Computed values

antiperovskite Ca3OSn, at a pressure of 2 GPa by optB88-vdW → volume per atom 21.6 Å³/atom [lab value: Ca3OSn (Pm-3m) at ambient pressure: volume 22.59 Å³/atom (diffraction)]